Task: estimate the HSE06@PBE result for the rhombohedral ordered Cs0.5Rb0.5H (11-20) surface (space group R-3m) (8.8 Å thick film).
Answer: electron affinity χ 0.79 eV

Q: What does DFT (PBE) give for Ga-site Zn (Zn(Ga)) in rhombohedral perovskite LaGaO3 (1 of 6 replaced)?
A: The net spin magnetization integrated over the cell is 1 μB and the highest spin moment of any atom is 0.116 μB.

Q: What does DFT (r2SCAN) give for monoclinic KO3Cl?
A: The a-axis lattice constant is 4.636 Å, the lattice parameter b is 5.561 Å, the lattice constant c is 6.875 Å, the crystallographic density Dx is 2.413 g/cm^3, the mean NN distance is 1.748 Å and the angle β between the conventional lattice vectors a and c is 107.8 deg.
In experiments on KO3Cl (P21/m), a = 4.657, b = 5.591, c = 7.099 Å (single crystal, single-crystal X-ray diffraction, on the paper's own axes) and the density is 2.32 g/cm³ (monoclinic, specific gravity).

Q: What does HSEsol give for W-site vanadium in scheelite SrWO4 (space group I41/a) (1 of 4 replaced)?
A: The theoretical largest energy gap near the Fermi level is 4.003 eV, the theoretical energy gap between occupied and unoccupied states is 0.745 eV, the net spin magnetization integrated over the cell is 1 μB and the highest spin moment of any atom is 0.254 μB.

Task: estimate the DFT (PBE) result for the B2 NiAl (110) surface (space group Pm-3m) (10.1 Å thick film).
Answer: electronic DOS in a window of about ±0.2 eV centered on the Fermi energy 0.511 states/eV per atom

Task: estimate the RPBE result for the (11-20) surface of Cu2AsBr (space group P3m1) (8.9 Å film) (remark: doubtful: it includes the strain energy of another functional's geometry).
Answer: surface formation energy 0.05 J/m^2

Q: What does DFT (LDA) give for a neutral Li vacancy (V(Li)) (site 1 of 2) in trigonal Li3FeF6 (space group P-31m) (cell size N_atoms = 30)?
A: The net spin magnetization integrated over the cell is 14 μB and the highest spin moment of any atom is 3.794 μB.

Q: What does DFT (PBE) give for a neutral O vacancy (V(O)) (next to 2 Ru and 1 Ti) in tetragonal TiRuO4 (space group P-421m) (24-atom cell, μi = μi(pure element))?
A: The energy of formation is 3.62 eV.

Task: estimate the PET-MAD-S 1.6 (machine-learned potential) result for cubic CsRbPdCl6 (space group F-43m).
Answer: arithmetic mean of the Voigt and Reuss shear moduli 7.14 GPa, E_Hill 17.86 GPa, frequency of the highest optical mode at Γ in the computed cell 335.2 cm-1, polycrystalline Poisson's ratio ν (Hill average) 0.250, polycrystalline longitudinal elastic wave velocity vl 2.511 km/s and polycrystalline shear wave velocity 1.449 km/s

Task: estimate the DFT (PBEsol) result for SnGe (space group P3m1).
Answer: electronic DOS in a window of about ±0.4 eV centered on the Fermi energy 0.152 states/eV per atom

Task: estimate the DFT (PBE) result for the orthorhombic PtSi (100) surface (11.2 Å thick film) (remark: doubtful: it includes the strain energy of another functional's geometry).
Answer: surface formation energy 1.41 J/m^2

Q: What does LDA (VWN) give for the (10-10) surface of ZrN (space group P63/mmc) (10.9 Å film) (remark: doubtful: it includes the strain energy of another functional's geometry)?
A: The surface formation energy is 2.58 J/m^2.